Simulation summary

compound  space group  system  theory  result  lab value
hcp iridium  P6<sub>3</sub>/mmc, #194  -  GFN1-xTB (tight binding)  average volume per atom 15.4 Å³/atom  Ir (Fm-3m): volume = 14.15 Å³/atom (diffraction)
Ti4CN3  C2/m  +1.6% uniaxial strain along [100]  PET-MAD-S 1.6 (machine-learned potential)  average volume per atom 9.8 Å³/atom  -
tetragonal KLaO<sub>6</sub>Zr<sub>2</sub>  I-42m, #121  -  r2SCAN meta-GGA  directionally averaged hole effective mass (harmonic mean) 1.354 m_0  -
hexagonal Fe<sub>3</sub>Ge<sub>2</sub>  P-6m2, #187  -  PET-OMat-S (machine-learned potential)  elastic stiffness coefficient c<sub>44</sub> 52.51 GPa; ν<sub>H</sub> 0.297; polycrystalline longitudinal sound velocity 5.329 km/s; transverse acoustic velocity v<sub>T</sub> in polycrystalline form 2.864 km/s; θ<sub>D</sub>^el 398.0 K  -